Formula, Space group, Case, Method, Result, experimental value
Si3Ge5, "R3m, rhombohedral", "(0001) plane strained biaxially by +3%, remaining dimensions unchanged", GW (G0W0@r2SCAN), calculated minimum direct band gap 0.691 eV, -
magnesium metagermanate (MgGeO3), "R32, rhombohedral", -, HSE06, calculated minimum direct band gap 5.125 eV, "MgGeO3 (Pbca): optical gap = 5.68 eV (polycrystal, 295 K, diffuse reflectance)"
MnRuBr6, "C2/m, monoclinic", -, rev-vdW-DF2, atomic volume 26.2 Å³ per atom, -
MnAlB, "Cmmm, orthorhombic", -, HSE06, atomic volume 10.8 Å³ per atom, -